Simulation summary

Cs2LiOCl (P4/mmm); HSE06; calculated band gap 3.23 eV
RbS2Y (R-3m, No. 166); LMBJ; calculated band gap 3.42 eV [measured: RbS2Y (R-3m): band gap 4.04 eV (doped, band edge in photoluminescence excitation)]
As2CuLa (R-3m, No. 166), using the LaIrAs2 cell parameters; HSE06; calculated band gap 0.00 eV
AlIrMgTi (F-43m, No. 216); SCAN+rVV10; calculated band gap 1.05 eV
Bi2CuO6Ru (R3, No. 146); HSE06 (remark: not the ground state; doubtful); calculated band gap 1.04 eV
strontium hafnium oxide (Cmcm, No. 63), (001) in-plane biaxial strain of +3%; optB86b-vdW; calculated band gap 3.00 eV [measured: unstrained SrHfO3 (cubic perovskite, Pm-3m): band gap 6.1 eV]
Pd5V (Cmmm, No. 65); rev-vdW-DF2; calculated band gap 0.00 eV
Au3Zr (P63/mmc, No. 194); optB86b-vdW; calculated band gap 0.00 eV